Simulation summary

At the LAK level, 2H-CSi (-0.75% equibiaxial strain in (0001)) shows a volume per atom of 10.3 Å³ per atom. In the lab, unstrained CSi (P63mc) shows a volume of 10.34 Å³/atom (diffraction). At the rigid-ion Morse (force field) level, SnSiO4 (Cmmm) (Pm order with 67% unlike pairs) shows a volume per atom of 10.1 Å³ per atom. At the MACE-MPA-0 (machine-learned potential) level, As4MgSi2Zn (I-4, #82) (ε_[110] = -2.4%, uniaxial) shows a volume per atom of 23.1 Å³ per atom. At the SevenNet-l3i5 (machine-learned potential) level, NaBiS2 (P4/mmm) (at 1 GPa) shows a volume per atom of 22.9 Å³ per atom. According to PET-OMAD-S (machine-learned potential), AuCdPb8 intermetallic (C222, #21) has a volume per atom of 29.2 Å³ per atom. At the rev-vdW-DF2 level, InPbTe (R-3m) shows a volume per atom of 38.3 Å³ per atom. At the SevenNet-l3i5 (machine-learned potential) level, Co2Ni3Si10 (R-3m) (-1.6% biaxial strain in the (0001) plane) shows a volume per atom of 13.0 Å³ per atom. According to PET-OMat-S (machine-learned potential), stishovite (SiO2) (P42/mnm) has a volume per atom of 8.1 Å³ per atom. In experiments on SiO2 (P42/mnm), the volume is 7.77 Å³/atom (300 K, diffraction).